Simulation summary

According to PBE, vacancy-ordered double perovskite cesium hexachlorotellurate(IV) has a volume of 35 A^3/atom. Measurements on it find a volume of 31.69 Å³/atom (diffraction). According to PBEsol, Ge2Bi2Te5 (space group Cm) (-2% uniaxial strain along [010]) has a volume of 31 A^3/atom. At the PBE level, B6CrRe13 (space group P3m1) shows a volume of 12 A^3/atom. At the r2SCAN level, AlHfLuO5 (space group Amm2) (at 2 GPa) shows a volume of 13 A^3/atom. At the PET-OMat-S+D3(BJ) (machine-learned potential) level, NiO2 (space group R-3m) shows a volume of 11 A^3/atom. According to PBE, Ni2Sc (space group Fd-3m) (+0.5% biaxial strain in the (001) plane) has a volume of 14 A^3/atom. Measurements on unstrained Ni2Sc (Fd-3m) find a volume of 13.84 Å³/atom (diffraction). At the PBE level, CN2Nb2Ta (space group Immm) shows a volume of 11 A^3/atom. At the PBE level, strontium zirconium trioxide (space group Amm2) shows a volume of 15 A^3/atom. When SrZrO3 (Pnma) is measured, the volume is 13.79 Å³/atom (diffraction). At the PET-MAD-S 1.6 (machine-learned potential) level, PbSnSTe (space group C2/m) (+1% uniaxial strain along [010]) shows a volume of 30 A^3/atom. According to PBEsol, Ta4Ti3C7 (space group Cm) (-3% biaxial strain in the (001) plane) has a volume of 10 A^3/atom. At the PBE level, KO2SSb (space group P4mm) shows a volume of 20 A^3/atom. According to MACE-MPA-0 (machine-learned potential), Bi2TiAlO6 (space group P4/mmm) has a volume of 12 A^3/atom. At the LDA level, KMgN2Y (space group P-4m2) (at 2 GPa) shows a volume of 20 A^3/atom. At the PBE level, Ge7Nb6Ni16 (space group Fm-3m) shows a volume of 13 A^3/atom. According to PBE, Al16CoLa6Ni6 (space group Fm-3m) has a volume of 18 A^3/atom. At the PBE level, BiRuLa2O6 (space group R3) (remark: doubtful: the cell's symmetry or starting geometry may have kept it from a lower structure) shows a volume of 15 A^3/atom. According to SevenNet-0 (machine-learned potential), As2Ga4P3Sb (space group Cm) (remark: doubtful: it relaxed to a cell whose proportions differ from the given one's by over 8%) has a volume of 23 A^3/atom. At the PBEsol level, lead(II) zirconate (space group Cmcm) (+2.4% uniaxial strain along [100]) shows a volume of 14 A^3/atom. In experiments on unstrained PbZrO3 (Pbam), the volume is 14.25 Å³/atom (300 K, diffraction). According to SevenNet-l3i5 (machine-learned potential), ordered Mg0.25Zn0.75O (space group I-42m) (-1.5% biaxial strain in the (001) plane) has a volume of 12 A^3/atom. According to CHGNet 0.3.0+D3(BJ) (machine-learned potential), wurtzite AlN (space group P63mc) (at 10 GPa) has a volume of 10 A^3/atom. Experimentally, AlN (P63mc) at ambient pressure has a volume of 10.43 Å³/atom (diffraction). According to MACE-MPA-0 (machine-learned potential), cadmium indium selenide (space group I-42m) (-2.4% biaxial strain in the (001) plane) has a volume of 30 A^3/atom. At the PBE level, ordered SnS0.25Se0.75 (space group P4/mmm) shows a volume of 27 A^3/atom. At the Stillinger-Weber (force field) level, ordered Zn0.5Hg0.5Te (space group P-4m2) (+1% biaxial strain in the (001) plane) shows a volume of 31 A^3/atom. According to LAK, NdIrAuSi3 (space group P-6m2) has a volume of 18 A^3/atom.